crystal  symmetry  case  method  formation energy [eV per atom]  measured
Al2Ba3O8Si  P3m1  -  r²SCAN  -3.18  -
BeHfPb  Cmcm  -  r2SCAN+rVV10  -0.11  -
CaCs3H5  P4/mmm  -  r²SCAN  -0.41  -
F6Na2Zr  P-62m  -  PBEsol  -3.35  -
AlGaS3  C2/m  -  HSE06+D3  -1.02  -
BN  F-43m  -  r2SCAN+rVV10  -1.39  formation enthalpy -266.9 kJ/mol, or -1.383 eV/atom (powder, 298.15 K, fluorine bomb calorimetry)
Sr3Pd2As2  Immm  -  r²SCAN  -1.04  -
P2Ru2Y  I4/mmm  -  PBEsol  -1.12  -
NiO2  Pnnm  -  r²SCAN  -0.79  -
BrClTi  P-3m1  without spin polarization  HSE06+D3  -1.47  -
CrB-type CaSi  Cmcm  -  r2SCAN+rVV10  -0.62  formation enthalpy -99.2 kJ/mol (give or take 0.023, at 298 K, from vapour pressures by Knudsen effusion)
Tb2ThNi2  C2/m  -  r²SCAN  -0.35  -
K5Li15O21Si5  P1  -  r²SCAN  -2.40  -
Cu4La3Pb4  Immm  -  r²SCAN  -0.44  -
PtNbS2  P-6m2  -  PBE  -0.75  -
Cs2PdPt2S4  Fddd  -  r2SCAN+rVV10  -0.89  -
GaLi2Pd  F-43m  -  r2SCAN+rVV10  -0.52  -
TeTl  Fm-3m  -  PBE  -0.15  TeTl (I4/mcm): formation enthalpy -45 kJ/mol (at 298 K, by electromotive force measurements)
CeHfRe4  P-3m1  -  PBE  -0.21  -
CeIr2Zn2  I4/mmm  -  r²SCAN  -0.50  -
CsMgSe3Y  Cmcm  -  r²SCAN  -1.84  -
CaMgPd6  P4/mmm  -  r²SCAN  -0.49  -
GeSe  Cmc2_1  -  r2SCAN+D4  -0.21  GeSe (Pnma): formation enthalpy -50.3 kJ/mol, or -0.26066 eV/atom (298.15 K)
N2STh2  P-3m1  -  r2SCAN+rVV10  -2.31  -
LaPd  Cmcm  -  r²SCAN  -0.84  formation enthalpy -150 kJ/mol (298 K, high temperature calorimetry)
Si3W2  I4/mmm  -  r²SCAN  -0.05  -
B2 HfRu  Pm-3m  -  PBE  -0.77  formation enthalpy -184 kJ/mol (by calorimetry)
Cd3MgTe4  P-43m  -  r2SCAN+rVV10  -0.56  -
IrMgSb  F-43m  -  r²SCAN  -0.45  -
B2Ir2Sr  I4/mmm  -  PBE  -0.54  -
defect chalcopyrite ZnGa2Se4  I-4  -  r2SCAN+rVV10  -0.76  -
B2BaRh2  I4/mmm  -  r²SCAN  -0.58  -